Computed values

| Crystal | Symmetry | System | Functional | Remark | Result | expt. |
|---|---|---|---|---|---|---|
| InZrHf6N8 | Fm-3m | - | DFT (PBEsol) | - | DOS within ~0.4 eV of E_F 0.300 states/eV per atom; ΔH_mix relative to Hf3ZrN4 (Pm-3m) and Hf3InN4 (Pm-3m) 25.81 meV/atom | - |
| Cu4Pt | Immm | neutral Pt_Cu (next to 8 Cu and 4 Pt), 35-atom cell, Cu-rich | DFT (PBEsol) | - | defect formation enthalpy ΔH_f 0.30 eV | - |
| FeCoNi | P3m1 | (11-20) surface, 4.0 Å film | PET-OMat-S (machine-learned potential) | - | E_surf 2.15 J m⁻² | - |
| potassium stannate | Pnma | neutral Vac_K, 24-atom cell, from the pure elements | DFT (r2SCAN) | doubtful: it includes the strain energy of another functional's geometry | defect formation enthalpy ΔH_f 4.29 eV | - |
| SnTi3Mg2O10 | Cm | - | SevenNet-l3i5 (machine-learned potential) | - | bulk modulus K 150 GPa | - |
| Sr2PbO4-type cadmium stannate | - | (010) surface, 14.9 Å film | DFT (PBEsol) | - | E_surf 0.96 J m⁻² | - |
| CrNaSe2 | - | thin film exposing the (11-20) face, about 8 Å thick (on the ordered crystal's own axes), with Hg for the outermost Na | hybrid DFT (HSE06) | - | E_vac − E_CBM 5.09 eV | - |
| Al2GaAs3 | P3m1 | (11-20) surface, 6.0 Å film | DFT (PBE) | - | valence band maximum below the vacuum level 5.17 eV | - |
| AlGa2As2P | I-4m2 | - | HSE06@PBE | - | computed largest eigenvalue gap in the neighborhood of the Fermi level 1.830 eV; computed ε(lowest unoccupied) − ε(highest occupied) 1.830 eV | - |
| Ga2NAs | P-4m2 | neutral Ga_As, 32-atom cell, from the pure elements | DFT (PBE) | doubtful | defect formation enthalpy ΔH_f 1.11 eV | - |
| Cr4TaHfN6 | P3m1 | Ru_Cr (site 2 of 4), 25% Ru | DFT (PBE) | not the ground state | a-axis length 2.959 Å; c 15.92 Å; average distance from the dopant site to its 8 nearest neighbors 2.289 Å; relative variation of the volume per atom 3.185 % | - |
| VHfS4 | P2/m | sheet, 1 layer | DFT-LDA | doubtful | E_f -1.23 eV per atom | - |
| AlB2-type MgB2 | P6/mmm | (11-20) surface, 4.6 Å film | DFT (PBEsol) | doubtful: it includes the strain energy of another functional's geometry | E_surf 2.71 J m⁻² | - |
| willemite-II silicon nitride | - | C_N, 1 in 16 | DFT (PBE) | - | total spin magnetic moment of the cell 1 μB; maximum local spin moment 0.702 μB | - |
| silica | I-4 | (110) surface, 18.8 Å film | PBE+D3(BJ) | - | computed smallest valence-to-conduction band gap at the same k-point 3.791 eV | bulk SiO2 (P42/mnm): optical gap = 8.75 eV (single crystal, 290 K, optical absorption threshold) |
| marcasite-type iron diselenide | - | - | HSEsol | - | computed smallest valence-to-conduction band gap at the same k-point 2.172 eV | - |